Cl2Li5PS4 in Amm2, #38, under uniaxial strain of +1.5% in the [010] direction by DFT-r2SCAN → volume 18.5 Å^3/atom
Ti2Nb3N5 in R-3m, +0.5% biaxial strain in the (11-20) plane by MACE-MPA-0 (machine-learned potential) → volume 10.4 Å^3/atom
B2 LaMg in Pm-3m, #221, under biaxial strain of +0.5% in the (110) plane by PET-OMAD-S (machine-learned potential) → volume 30.2 Å^3/atom [measured: unstrained LaMg (Pm-3m): volume = 31.29 Å³/atom (diffraction)]
strontium magnesium fluoride in P4/nmm, #129 by PET-MAD-S 1.6 (machine-learned potential) → volume 13.0 Å^3/atom [measured: SrMgF4 (P21): volume = 13.31 Å³/atom (298 K, diffraction)]
elpasolite Cs2F6InK in Fm-3m, #225 by CHGNet 0.3.0 (machine-learned potential) → volume 21.0 Å^3/atom
O8Ti3Zr in C2/m, #12 by DFT (LDA) → volume 10.7 Å^3/atom
hexagonal potassium bismuthide in P63/mmc, #194 by DFT-PBEsol → volume 42.1 Å^3/atom [measured: volume = 45.17 Å³/atom (diffraction)]
lead palladium oxide in Imma, #74 by DFT-PBEsol → volume 14.9 Å^3/atom [measured: volume = 15.05 Å³/atom (diffraction)]